First-principles data

LDA run on WAl5 (space group P6_322), -0.8% uniaxial strain along [0001] finished: V/N = 14.8 Å³ per atom
GFN1-xTB (tight binding) run on Co4GeSi3 (space group R3), -1% uniaxial strain along [1-100] finished: V/N = 11.6 Å³ per atom
PBEsol run on GaAl2BAs4 (space group Cm) finished: V/N = 20.4 Å³ per atom
PET-OMat-S (machine-learned potential) run on CsPb4As3 (space group P4/mmm) finished: V/N = 36.5 Å³ per atom
GFN1-xTB (tight binding) run on Ga3AlN4 (space group P3m1), +1% uniaxial strain along [0001] finished: V/N = 12.9 Å³ per atom
RPBE run on Ba3Ti2NbO9 (space group Cmmm) finished: V/N = 13.8 Å³ per atom
PBEsol run on RuIr3Sn4 (space group R3) finished: V/N = 17.1 Å³ per atom
CHGNet 0.3.0+D3(BJ) (machine-learned potential) run on antifluorite Li2S, -2% biaxial strain in the (001) plane finished: V/N = 13.9 Å³ per atom [expt.: unstrained Li2S (Fm-3m): volume = 15.62 Å³/atom (diffraction)]
GFN1-xTB (tight binding) run on SnGeSi4 (space group P3m1), -0.75% uniaxial strain along [1-100] finished: V/N = 23.8 Å³ per atom
PBE+U run on Ca4VCr2O10 (space group Cm) finished: V/N = 11.8 Å³ per atom
PBEsol run on SiGe3O8 (space group Immm), +3% biaxial strain in the (001) plane finished: V/N = 9.5 Å³ per atom
Tersoff (force field) run on GeSi2 (space group Cm), +1.5% uniaxial strain along [001] finished: V/N = 21.0 Å³ per atom
PET-MAD-S 1.6 (machine-learned potential) run on GaAl4Sb5 (space group Imm2), +0.75% biaxial strain in the (100) plane finished: V/N = 29.7 Å³ per atom
PBE run on RuNiAl3 (space group I4mm), at 7.5 GPa finished: V/N = 12.8 Å³ per atom
rigid-ion Morse (force field) run on ZnSnO3 (space group R32), at 10 GPa finished: V/N = 10.6 Å³ per atom
PBEsol run on ZrSi2O6 (space group C222), at 1.5 GPa finished: V/N = 16.9 Å³ per atom
PET-OMat-S (machine-learned potential) run on HfZr2O6 (space group P-3m1), at 2 GPa finished: V/N = 11.0 Å³ per atom
PET-OMAD-S (machine-learned potential) run on cubic perovskite LaAlO3, -0.75% biaxial strain in the (001) plane finished: V/N = 10.8 Å³ per atom [expt.: unstrained LaAlO3 (Pm-3m): volume = 11.11 Å³/atom (diffraction)]
PET-OMAD-S+D3(BJ) (machine-learned potential) run on In2AlGaO6 (space group R3), +1.2% biaxial strain in the (0001) plane finished: V/N = 10.9 Å³ per atom
SevenNet-l3i5 (machine-learned potential) run on HfSnO4 (space group P2_1/m), P21/m order with 60% unlike pairs finished: V/N = 12.0 Å³ per atom
r²SCAN run on HfZrTi2Si4 (space group Pmm2) finished: V/N = 16.4 Å³ per atom
PBEsol run on Pb4S3Se (space group R-3m), -1.6% uniaxial strain along [0001] finished: V/N = 26.1 Å³ per atom
PBE run on Pb3Sn3STe5 (space group Pmmm) finished: V/N = 32.9 Å³ per atom
r²SCAN run on zinc blende HgSe finished: V/N = 29.7 Å³ per atom [expt.: volume = 28.07 Å³/atom (diffraction)]